First-principles data

Cs2Hg3I8 (No. 8) was studied in BEEF-vdW, where its unit cell dimension a equals 7.737 Å, its unit-cell parameter b equals 23.114 Å, its cell length c equals 8.218 Å and its unit cell parameter beta equals 110.50 °.

Cs2Hg3S4 (Ibam) was studied in optB88-vdW, where its unit cell dimension a equals 6.325 Å, its unit-cell parameter b equals 11.823 Å and its cell length c equals 14.405 Å. Experimentally, it has a = 6.278, b = 11.601, c = 14.431 Å (293 K, diffraction, on the paper's own axes).

Within r2SCANh, thiospinel CuV2S4 is found to have a unit cell dimension a of 9.887 Å. Experimentally, it has a = 9.824 Å (spinel).

Within revPBE+D3, monazite cerium(III) phosphate is found to have a unit cell dimension a of 6.484 Å, a unit-cell parameter b of 7.042 Å, a cell length c of 8.232 Å and a unit cell parameter beta of 126.33 °. As measured, it has b = 7.016 Å (diffraction, on the paper's own axes).

NaSb (No. 14) was studied in r2SCAN+rVV10, where its unit cell dimension a equals 6.731 Å, its unit-cell parameter b equals 6.299 Å, its cell length c equals 12.370 Å and its unit cell parameter beta equals 117.12 °. Experiment gives NaSb (P21/c) a = 6.8, b = 6.34, c = 12.48 Å (experimental cell quoted from Crystal Structures 1, on the paper's own axes).

Within SCAN, KBaB5O9 (No. 14) is found to have a unit cell dimension a of 6.676 Å, a unit-cell parameter b of 14.469 Å, a cell length c of 8.468 Å and a unit cell parameter beta of 104.60 °.

thallous oxide (No. 166) was studied in rVV10, where its unit cell dimension a equals 3.618 Å and its cell length c equals 38.122 Å. Experimentally, it has a = 3.516, c = 37.84 Å (diffraction).

C40 tantalum disilicide (No. 181) was studied in r2SCAN+D4, where its unit cell dimension a equals 4.767 Å and its cell length c equals 6.543 Å. As measured, it has a = 4.77, c = 6.55 Å.